Simulation summary

According to PBE, a neutral Cu interstitial in Ba2HfO4 (space group I4/mmm) (35-atom cell) has a calculated largest energy gap near the Fermi level of 1.452 eV and a calculated E_LUMO − E_HOMO of 0.521 eV.

According to PBEsol, a rutile tungsten(IV) oxide(0 0 1) slab (9.3 Å thick) has a surface energy σ of 1.8 J m-2.

According to PBEsol, a body-centered cubic wolfram(1 1 0) slab (11.2 Å thick) has an average nearest-neighbor distance of 2.679 angstrom, a geometric slab thickness excluding atomic radii of 8.766 angstrom and a shortest interatomic distance of 2.666 angstrom.

At the PBE level, an ordered Cs0.6K0.4Cl(1 1 0) slab (space group P4/mmm) (11.5 Å thick) shows an electron affinity χ of 1.2 eV.

According to SevenNet-l3i5 (machine-learned potential), IrRuRh3NiAl6 (space group Fmmm) has a volume of 13 A^3/atom.

At the PBE+D4 level, the Cd_Al defect (next to 2 As and 2 P) in Al2 As1 Ga1 In1 P3 (space group Cm) (1 out of 12) (remark: doubtful: it includes the strain energy of another functional's geometry) shows a substitution energy of 1.9 eV.

At the LDA level, In6 S1 Se5 (space group Cm) shows a calculated smallest valence-to-conduction band gap at the same k-point of 0.196 eV.

At the PBEsol level, a N3 Sc2 Y1(0 1 0) slab (space group Immm) (4.7 Å thick) shows a VBM depth below vacuum of 3.2 eV.

At the PET-OMAD-S (machine-learned potential) level, Ag4 La3 Li1 (space group Im-3m) shows a volume of 25 A^3/atom.

At the PBEsol level, Pb3ZrHfTiO9 (space group Pm) (remark: doubtful: the cell and its end members may not have kept one structure) shows an enthalpy of mixing ΔH_mix from the Pm end members Pb3ZrTi2O9 and Pb3ZrHf2O9 of 1.456 meV per atom.

At the r2SCAN level, a neutral Mg vacancy (site 2 of 2) in Mg2GeHfO6 (space group R3) (40-atom cell) shows a mean radial shift ⟨Δr⟩ of the defect's first neighbours (negative if inward) of 0.111 angstrom and a greatest distance moved by any host atom of 0.288 angstrom.

According to SevenNet-0+D3(BJ) (machine-learned potential), Nb1 O8 Ta1 Y2 (space group P-1) (remark: doubtful: the cell and its end members may not have kept one structure) has an enthalpy of mixing ΔH_mix from the P21/c end members YNbO4 and YTaO4 of -0.025 meV per atom.

According to PET-MAD-S 1.6+D3(BJ) (machine-learned potential), a freestanding sheet of indium(II) sulfide (space group R3m) (number of layers: 1) has a cleavage energy of 0.3 J m-2.

According to PBE0, Ge1 Hf3 O8 (space group C2/m) has a calculated electronic band gap of 4.6 eV.

According to PBE, β-molybdenum digermanide has a heat of formation of -0.1 eV/atom.

At the rSCAN level, a freestanding sheet of gallium monotelluride (space group R3m) (2 ML) shows a VBM depth below vacuum of 5.2 eV. When GaTe (C2/m) is measured, the ionisation energy is 4.95 eV.

According to PET-OMat-S (machine-learned potential), LiSrAlIn2P4 (space group P-42m) has a heat of formation of -0.5 eV/atom.

At the PBE level, a Cu1 Ga1 S1 Se1(11-20) slab (space group P3m1) (5.9 Å thick) shows a VBM depth below vacuum of 5.2 eV.

According to vdW-DF-C09, In substituting for W (next to 6 Se) in WSeTe (space group P-6m2) (1 in 8) (remark: doubtful: it includes the strain energy of another functional's geometry) has a substitution energy of 2.8 eV.

At the r2SCAN level, cuprite (red copper oxide) shows a calculated smallest valence-to-conduction band gap at the same k-point of 0.824 eV. Experimentally, it has a band gap of 2.17 eV (cuprite).

At the LDA level, the Se_Sn[0] defect (next to 3 S and 3 Se) in Hf1 S4 Se2 Sn2 (space group P3m1) (36 atoms per supercell, pure elements as reference) shows a defect formation energy of 1.6 eV.

According to SevenNet-l3i5 (machine-learned potential), N1 O1 Ti2 (space group R-3m) has a volume of 10 A^3/atom.

According to PBEsol, the Se_Sb[0] defect in a sheet of Bi1 Sb1 Se1 Te2 (20-atom host supercell) (remark: doubtful) has a workfunction of 5.0 eV.

According to PBEsol, the Sn_In defect in Al1 Ga1 In2 O6 (space group P-6m2) (1 out of 6) has a lattice constant a of 3.296 angstrom, a c of 12.11 angstrom, a mean distance between the dopant and its 6 nearest neighbours of 2.118 angstrom and a change in average atomic volume of 1.199 %.